First-principles data

formula & space group & case & method & remark & result & observed \\
\hline
Rb4Ge(P2Se6)2 & Pca21 & - & optB88-vdW & - & formation energy -0.56 eV per atom & - \\
BaY2ZnO5 & Pnma & - & HSE06 & - & electronic permittivity 3.97 & - \\
triclinic AgPdI3O9 & P-1 & r²SCAN-relaxed geometry & QSGW & - & calculated band gap 4.70 eV & - \\
Mg2Si & Fm-3m & - & PBEsol, at 300 K with vibrations, on the crystal relaxed again in that & - & volume 21.4 Å³ per atom & volume = 21.22 Å³/atom (diffraction) \\
cubic CaB6 & Pm-3m & - & HSE06+D3 & - & elastic constant C33 480 GPa; elastic constant C44 45.3 GPa; elastic constant C66 45.3 GPa & - \\
dolomite CaMg(CO3)2 & R-3 & - & RPBE & - & bulk modulus 77 GPa & bulk modulus = 94 GPa (dolomite) \\
1T-ZrSe2 & P-3m1 & - & PBE0 & the highest of several in any direction & LO phonon at Γ 270 cm⁻¹ & - \\
CdSiO3 & P21/c & - & r²SCANh & - & formation energy -2.39 eV per atom & formation enthalpy = -1189 kJ/mol (monoclinic, 298 K) \\
orthorhombic ZnCs2Ge3Se8 & P212121 & - & r²SCAN+rVV10 & - & cohesive energy 3.41 eV per atom & - \\
lillianite (Bi2Pb3S6) & - & - & HSEsol & - & formation energy -0.47 eV per atom & - \\
chalcopyrite CuGaS2 & I-42d & - & revPBE & the highest of several in any direction & LO phonon at Γ 357 cm⁻¹ & - \\
tetragonal AgHf & P4/nmm & - & LAK & - & lattice constant a 3.463 Å; lattice constant c 6.830 Å & - \\
orthorhombic RbH3Se2O6 & P212121 & - & revPBE+D3 & - & lattice constant a 5.993 Å; lattice constant b 6.333 Å; lattice constant c 17.959 Å & a = 5.919, b = 6.252, c = 17.951 Å (diffraction, on the paper's own axes) \\
antifluorite Na2Se & - & - & OFR2 & - & lattice constant a 6.713 Å & a = 6.823 Å (antifluorite) \\
skutterudite Ru4EuSb12 & - & - & r²SCAN & - & net magnetic moment 0.38 μB per atom & saturation moment per atom = 0.429 μB (filled skutterudite, single crystal, printed per Eu) \\
hexagonal HfB2 & - & - & r²SCAN+rVV10 & - & cohesive energy 7.53 eV per atom & cohesive energy = 494 kcal/mol (derived from formation enthalpy at 298 K) \\
Yb2Ti2O7 & Fd-3m & - & SCAN & - & lattice constant a 9.994 Å & a = 10.03 Å (cubic pyrochlore, 300 K, powder X-ray diffraction) \\
TmPO4 & I41/amd & - & r²SCAN+D4 & - & lattice constant a 6.782 Å; lattice constant c 5.938 Å & a = 6.848, c = 5.994 Å (zircon) \\
bcc V & - & - & HSE06 & - & net magnetic moment 0.72 μB per atom & - \\
cubic TiCu3LiS4 & P-43m & - & MS2 & - & calculated band gap 1.74 eV & band gap = 2.23 eV (powder, diffuse reflectance) \\
orthorhombic PdI2O6 & Pbca & - & revPBE & it relaxed far from the starting structure & lattice constant a 6.887 Å; lattice constant b 7.140 Å; lattice constant c 15.182 Å & a = 5.839, b = 6.037, c = 15.071 Å (293 K, diffraction, on the paper's own axes) \\
cubic CdF2 & - & - & B3LYP & - & Debye temperature 310 K & Debye temperature = 337 K (fluorite, from elastic constants) \\
rutile ZnF2 & P42/mnm & r²SCAN-relaxed geometry & r²SCAN with independent particles and HSE06's gap & - & electronic permittivity 2.25 & - \\
orthorhombic CuPbAsS3 & Pmn21 & - & vdW-DF3-opt2 & - & formation energy -0.35 eV per atom & - \\
β-SrCN2 & - & - & LAK & - & calculated band gap 3.18 eV & - \\
C15 Fe2Zr & - & - & revTPSS & - & net magnetic moment 1.03 μB per atom & saturation moment per atom = 1.07 μB (C15, 4.2 K) \\
rock-salt BaO & Fm-3m & - & HSE06+D3 & - & lattice constant a 5.462 Å & a = 5.523 Å (face-centred cubic) \\
andradite (Fe2Ca3Si3O12) & - & - & PBE+D3 & - & formation energy -2.63 eV per atom & formation enthalpy = -5763.3 kJ/mol, or -2.9866 eV/atom (andradite, 298 K, calorimetry and phase equilibria) \\
orthorhombic BiSeI & Pnma & - & r²SCAN-L & - & volume 35.0 Å³ per atom & volume = 32.34 Å³/atom (293 K, diffraction) \\
cubic SnNiCu2 & Fm-3m & - & r²SCAN+rVV10 & - & formation energy 0.05 eV per atom & SnNiCu2 (alloy, Fm-3m): formation enthalpy = -56.39 kJ/mol (298 K, tin solution drop calorimetry) \\
C14 Cr2Ti & - & - & rev-vdW-DF2 & - & spin moment of Ti 0.00 μB; spin moment of Cr 0.00 μB & - \\
orthorhombic HgBaSe2 & Pmc21 & - & HSE06 & - & formation energy -1.33 eV per atom & - \\